First-principles data

DFT-PBEsol gives MnCoS in F-43m a C12 of 146.5 GPa, a C44 of 16.93 GPa, a highest spin magnetic moment among all atomic sites of 3.296 Bohr magnetons, a Poisson's ratio from the Hill-averaged bulk and shear moduli of 0.443, a speed of sound (longitudinal, polycrystalline) of 5.434 km/s and a transverse sound velocity v_t of the polycrystalline aggregate of 1.735 km/s.
optB86b-vdW predicts that Ni in Fm-3m has a C12 of 171.0 GPa, a C44 of 135.4 GPa and a highest spin magnetic moment among all atomic sites of 0.598 Bohr magnetons. Experimentally, it has a C12 of 154.9 GPa (single crystal, 300 K), a C44 of 124.7 GPa (fcc) and an ordered moment of 0.6 μB (for Ni, reduced to saturation at 0 K).
RPBE gives Co in Fm-3m, no. 225 a C12 of 156.1 GPa, a C44 of 133.6 GPa, a highest spin magnetic moment among all atomic sites of 1.696 Bohr magnetons, a Poisson's ratio from the Hill-averaged bulk and shear moduli of 0.290, a speed of sound (longitudinal, polycrystalline) of 6.038 km/s and a transverse sound velocity v_t of the polycrystalline aggregate of 3.281 km/s. As measured, it has a C12 of 160 GPa (298 K), a C44 of 92 GPa (298 K) and a Poisson's ratio of 0.337 (β (fcc), 298 K). As measured, Co (P63/mmc) has a longitudinal speed of sound of 5.73 km/s (298 K) and a transverse speed of sound of 3.04 km/s (polycrystal). As measured, Co (cubic close-packed (fcc), nanocrystalline, Fm-3m) has an ordered moment of 1.8 μB (film, 21.6 nm, for Co, 300 K, SQUID magnetometry).
DFT-r2SCAN predicts that CoPtAl2 in Fm-3m, no. 225 (at the lattice parameters of CoNiAl2) has a C12 of 241.4 GPa, a C44 of 171.8 GPa, a highest spin magnetic moment among all atomic sites of 1.171 Bohr magnetons, a Poisson's ratio from the Hill-averaged bulk and shear moduli of 0.309, a speed of sound (longitudinal, polycrystalline) of 6.583 km/s and a transverse sound velocity v_t of the polycrystalline aggregate of 3.458 km/s.